DFT results

Crystal & Space group & Case & Theory & Remark & Result & experimental value \\
\hline
bct silicon & I4/mmm & - & PET-MAD-S 1.6 (machine-learned potential) & - & volume 21.3 Å³ per atom & Si (Fd-3m): volume = 20.02 Å³/atom (diffraction) \\
TiTaNi2Si2 & Amm2 & neutral Si vacancy (10-fold site), 24-atom cell, from the pure elements & r²SCAN+SOC & doubtful: it includes the strain energy of another functional's geometry & formation energy 2.00 eV & - \\
Pd-Cu-Ga compound Pd2Cu3Ga8 & Cmmm & (010) slab, 12.3 Å film & optPBE-vdW & doubtful & density of states within about 0.2 eV of the Fermi level 0.284 states/eV per atom & - \\
palladium antimonide Pd3Sb2 & Ibam & (010) slab, 16.3 Å film & DFT-PBEsol & - & density of states within about 0.2 eV of the Fermi level 0.411 states/eV per atom & - \\
GeSi3C3Sn & Amm2 & B substituting for C (4-fold site), 1 in 12 & DFT (LDA) & - & density of states within about 0.4 eV of the Fermi level 0.069 states/eV per atom & - \\
Heusler GaCo2Fe & - & substitutional Pd impurity at the Co site, 1 in 16 & DFT-PBEsol & - & density of states within about 0.4 eV of the Fermi level 0.575 states/eV per atom; spin polarisation near the Fermi level -29.94 %; net spin moment of the cell 40.66 μB; largest spin moment on one atom 2.809 μB & - \\
Nb-Cr-W compound NbCr2W2 & Cm & - & DFT-r2SCAN & - & formation energy 0.17 eV per atom & - \\
hafnium tantalum niobium nitride HfTa2Nb3N6 & P-6m2 & substitutional O impurity at the N site (next to 6 Nb), 1 in 24 & BEEF-vdW & - & density of states within about 0.4 eV of the Fermi level 0.208 states/eV per atom & - \\
Sr2SbSnP & P21/m & (010) slab, 17.6 Å film & optB88-vdW & - & calculated smallest direct gap 0.490 eV & - \\
Hg3SSeTe & Imm2 & - & DFT-HSE06 & - & calculated gap between filled and empty levels 0.034 eV & - \\
L12 Rh3Ti & - & substitutional Mo impurity at the Rh site, 1 in 24 & DFT-r2SCAN & - & lattice constant a 3.831 Å; mean distance from the doped site to its 12 nearest neighbours 2.731 Å; change in volume per atom 0.812 % & - \\
L10 NiCo & P4/mmm & (110) slab, 5.1 Å film & PBEsol+SOC & - & calculated band gap 0.00 eV & - \\